Simulation summary

TaRbB6O12 (space group R-3c, No. 167) by r2SCAN+rVV10 -> volume 11.4 A^3/atom
PdNa2H4 (space group I4/mmm, No. 139) by DFT (r2SCAN) -> electronic dielectric permittivity ε_el (r2SCAN meta-GGA) 3.37
ScP3 (space group Im-3, No. 204) by DFT (r2SCAN) -> net magnetization 0.00 Bohr magnetons per atom
AlIBr4 (space group C2/c, No. 15) by hybrid DFT (HSE06) -> calculated band gap 2.35 eV
SnLa3CaSe3 (space group Pm-3m, No. 221) by r2SCAN+rVV10 -> calculated band gap 0.00 eV
NbBe7O9F (space group C2, No. 5) by DFT (r2SCAN) -> mass density 3.65 g/cc, decomposition energy (negative if stable) 23 meV/atom, cohesive energy 6.29 eV/atom
RbH2IBr2 (space group Cm, No. 8) by at 0 K, r2SCAN+rVV10 -> maximum r_ij^S 12.01 pm/V, maximum clamped electro-optic figure of merit n³r 68.2 pm/V, maximum clamped electro-optic figure of merit n³r/ε (ε along the field) 6.31 pm/V
PdTlPS4 (space group I4/mcm, No. 140) by r2SCAN, of the electrons alone, at long wavelengths -> birefringence 0.513, real part of the refractive index 2.366
Hg2AsCl (space group Pmma, No. 51) by r2SCAN+D4, averaged at 300 K -> ⟨m_h*⟩ 0.40 m_0
LiTe2Cl3 (space group C2/m, No. 12) by r2SCAN+D4 -> lowest optic-mode frequency ω_opt,min 26 cm^-1, highest optical phonon frequency for q → 0 including the nonanalytic term 380 cm^-1, total hyperbolic bandwidth 250 cm^-1, frequency of the softest polar mode 26 cm^-1
Pa5Sb4 (space group P63/mcm) by r2SCAN+rVV10 -> ΔE_f -0.59 eV/atom
ordered Cs0.5Li0.5BeCl3 (space group P1, No. 1) by hybrid DFT (HSE06) -> calculated min. direct gap 7.56 eV
MgNiF4 (space group Cmmm) by r2SCAN+U -> ΔE_f -3.08 eV/atom
fluorite-type plumbous fluoride by hybrid DFT (HSE06) (remark: without LO-TO splitting) -> highest-frequency Γ mode without LO–TO splitting 242 cm^-1; vs expt.: highest zone-centre phonon 257 cm⁻¹ (300 K, Raman scattering)
Pb3O2(SO4) (space group P21/m) by r2SCAN+rVV10 -> volume 16.0 A^3/atom; vs expt.: volume 16.23 Å³/atom (diffraction)
BaSbF (space group Imm2, No. 44) by rev-vdW-DF2 -> ΔE_f -2.34 eV/atom
lithium magnesium orthosilicate (space group I-4, No. 82) by hybrid DFT (HSE06) (remark: without LO-TO splitting) -> highest-frequency Γ mode without LO–TO splitting 893 cm^-1
Sc3BC (space group R-3m, No. 166) by DFT (r2SCAN) -> volume 16.1 A^3/atom
TiCo2Rh (space group P4/mmm) by DFT (r2SCAN) -> mass density 8.77 g/cc, decomposition energy (negative if stable) 45 meV/atom, cohesive energy 5.27 eV/atom, DOS(E_F) 0.55 per eV per atom
ReBiCs2O6 (space group R3m, No. 160) by DFT (r2SCAN) -> volume 22.1 A^3/atom
Ge2OCl2 (space group C2/m, No. 12) by r2SCAN+rVV10 -> ΔE_f -1.06 eV/atom
CuCs2Sb (space group Cmcm, No. 63) by hybrid DFT (HSE06) -> calculated band gap 1.78 eV
RuVAs (space group Pnma, No. 62) by DFT (r2SCAN) -> maximum local magnetic moment 1.82 μB, net magnetization 0.00 T, abs((N_↑ − N_↓)/(N_↑ + N_↓)) at E_F 0.0 %, ferromagnetic stabilization energy relative to the lowest competing magnetic order -99 meV per magnetic atom
Al2ZnGeP4 (space group Pmn21, No. 31) by r2SCAN+rVV10 -> calculated min. direct gap 1.79 eV